We ran DFT-PBEsol on NbW2CN2 (P-6m2) and found that its V/N is 10.3 Å³/atom.
We ran MACE-MPA-0 (machine-learned potential) on K6Si2O7 (P21/c) and found that its V/N is 17.8 Å³/atom. Experiment gives it a volume of 17.05 Å³/atom (diffraction).